Simulation summary

crystal & symmetry & system & theory & remark & result & experiment \\
\hline
AlB2-type CaSi2 & P6/mmm & at 10 GPa & BLYP & without LO-TO splitting & highest optical phonon frequency at Γ 446 1/cm & CaSi2 (layered Zintl phase, R-3m) at ambient pressure: highest zone-centre phonon 415 cm⁻¹ (powder, Raman spectroscopy) \\
Nb$_{3}$ZrS$_{8}$ & No. 164 & - & LDA & - & calculated E$_{g}$ 0.0 eV & - \\
AlRuMg$_{2}$ & No. 194 & - & vdW-DF2 & - & E$_{form}$ -0.3 eV/atom & - \\
GaNi$_{2}$Mg & No. 123 & - & RPA@r²SCAN & doubtful: it includes the strain energy of another functional's geometry & E$_{form}$ -0.3 eV/atom & - \\
ordered PbGe$_{0.5}$Si$_{3.5}$ & No. 160 & in the Sn$_{2}$GeSi$_{7}$ lattice & r²SCAN+rVV10 & - & D(E) averaged from about 0.2 eV below to about 0.2 eV above E$_{F}$ 0.095 states/eV per atom & - \\
HfSnPtSe6 & R3 & at 1.5 GPa & HSE12s & - & calculated lowest direct bandgap 1.719 eV & - \\
Ag$_{2}$MgSc$_{3}$ & No. 123 & - & r²SCAN & - & E$_{form}$ -0.2 eV/atom & - \\
Cs$_{2}$GeCl$_{5}$Br & No. 107 & - & PBEsol+D3 & without LO-TO splitting & highest optical phonon frequency at Γ 295 1/cm & - \\
InPdTiMg & No. 99 & - & r²SCAN & - & E$_{form}$ -0.4 eV/atom & - \\
SnZn$_{6}$O$_{8}$ & No. 225 & - & PET-OMAD-S (machine-learned potential) & - & V/N 11 Å³/atom & - \\
Ge4Si & I4/mmm & - & GGA-PBEsol & - & intrinsic resistivity at 300 K 18 μΩ cm & - \\
ordered Cd$_{0.25}$Zn$_{0.75}$Se & No. 38 & - & PET-OMat-S+D3(BJ) (machine-learned potential) & - & V/N 25 Å³/atom & - \\
ordered MgS$_{0.5}$Se$_{0.5}$ & No. 115 & - & PET-OMAD-S (machine-learned potential) & - & V/N 25 Å³/atom & - \\
TaMoC2 & P-6 & on the lattice of TaNbC2 & r²SCAN & - & D(E) averaged from about 0.4 eV below to about 0.4 eV above E$_{F}$ 0.373 states/eV per atom & - \\
YLaCN$_{2}$O$_{2}$ & No. 156 & under 10 GPa pressure & GGA-PBEsol & without LO-TO splitting & highest optical phonon frequency at Γ 2155 1/cm & - \\
PbInTi$_{6}$ & No. 200 & - & GGA-PBEsol & - & incompressibility 118 GPa & - \\
As2S2Se & R-3m & on the lattice of Sb2S2Se & HSE06+D3 & - & average nearest-neighbour interatomic distance 2.614 angstrom; average As-site bond length (6 nearest neighbors) 2.699 angstrom & - \\
Ca2SnSe2S & Imm2 & +2.25% biaxial strain in the (001) plane & r²SCAN & - & calculated E$_{g}$ 1.5 eV & - \\
V$_{3}$TiC$_{2}$N$_{2}$ & No. 139 & in the TiNb$_{3}$C$_{2}$N$_{2}$ lattice & HSE12s & - & D(E) averaged from about 0.2 eV below to about 0.2 eV above E$_{F}$ 0.486 states/eV per atom & - \\
AsPTe$_{3}$ & No. 10 & - & r²SCAN+D3(BJ) & doubtful: the cell and its end members may not have kept one structure & ΔE$_{mix}$ vs. R-3m As$_{2}$Te$_{3}$ and R-3m P$_{2}$Te$_{3}$ 6.490 meV per atom & - \\
InBi$_{2}$SbSe$_{6}$ & No. 6 & - & LDA & - & E$_{form}$ -0.3 eV/atom & - \\
MoZrS$_{4}$ & No. 160 & - & rVV10 & - & E$_{form}$ -1.2 eV/atom & - \\
Pd$_{3}$NbMg$_{2}$ & No. 123 & - & GGA-PBEsol & - & intrinsic resistivity at 300 K 14 μΩ cm & - \\
Ga2SSe2 & I41md & - & MACE-MPA-0 (machine-learned potential) & - & V/N 29 Å³/atom & - \\
BN & F-43m & +2.4% uniaxial strain along [001] & AM05 & - & lowest optical phonon frequency at Γ (imaginary shown as negative) 1020 1/cm & - \\
Al$_{3}$FeMn$_{5}$ & No. 42 & - & HSE & doubtful: a missing or small moment may come from starting with too little spin, or none & D(E) averaged from about 0.4 eV below to about 0.4 eV above E$_{F}$ 0.618 states/eV per atom; ΔE$_{mix}$ vs. I4/mmm Mn$_{2}$Al and I4/mmm Fe$_{2}$Al 171.9 meV per atom & - \\
Ta6O & C2/m & -2.4% biaxial strain in the (001) plane & r²SCAN & without LO-TO splitting & highest optical phonon frequency at Γ 654 1/cm & - \\
AlBN$_{2}$ & No. 160 & under 20 GPa pressure & r²SCAN & - & lowest optical phonon frequency at Γ (imaginary shown as negative) 154.3 1/cm; average lattice thermal conductivity at room temperature 99.57 W/(m K); κ$_{ph}$(300 K) perpendicular to the c axis 115.6 W/(m K); average κ$_{L}$ at room temperature (isotopically pure) 102.6 W/(m K) & - \\
TiZnF$_{6}$ & No. 225 & ε$_{biax}$ = +3% in the (001) plane & MS-PBEl & - & total energy per atom referenced to zero strain 12.72 meV per atom; average in-plane stress (tensile positive) 4.408 GPa & - \\
BiGaO$_{4}$ & No. 65 & - & r²SCAN & - & E$_{form}$ -1.3 eV/atom & - \\
InGa2As2Sb & P3m1 & - & PET-OMat-S (machine-learned potential) & - & incompressibility 46 GPa & - \\
InGa3N4 & R3m & - & r²SCAN & - & V/N 12 Å³/atom & - \\